Computed values

rhombohedral BaTiO3, uniaxial [0001] strain of +2% | PBE (remark: without LO-TO splitting) | highest phonon wavenumber at q = 0 (without LO–TO splitting) 562 cm⁻¹; vs measured: unstrained BaTiO3 (R3m): highest zone-centre phonon 522 cm⁻¹ (single crystal, Raman scattering)